Calculated properties

compound & space group & case & theory & volume [Å³/atom] & expt. \\
\hline
Sn5Al9Ca & P3 & - & r2SCAN & 24.1 & - \\
InSbSiSe5 & P21/c & - & r2SCAN+rVV10 & 27.3 & - \\
Be3Bi2P4 & P1 & - & r2SCAN+rVV10 & 20.1 & - \\
Nb3InO6 & Immm & - & r2SCAN & 12.6 & - \\
BeZnS2 & Pmn21 & - & r2SCAN+rVV10 & 16.7 & - \\
Cu3YO3 & R-3c & - & r2SCAN & 13.7 & - \\
ZnSr4O5 & Pca21 & non-spin-polarized & r2SCAN & 16.2 & - \\
KCu2Cl4F & P-1 & - & r2SCAN & 21.5 & - \\
hexagonal Ge2Sb2Te5 & P-3m1 & - & r2SCAN+D4 & 30.1 & - \\
TaMo4C & I4/mmm & - & r2SCAN & 14.2 & - \\
GaTlSe2 & C2/m & - & r2SCAN+rVV10 & 27.7 & GaTlSe2 (I4/mcm): volume 26.01 Å³/atom (diffraction) \\
V6Ti5Sc3NaN15 & C2 & - & PBEsol & 9.4 & - \\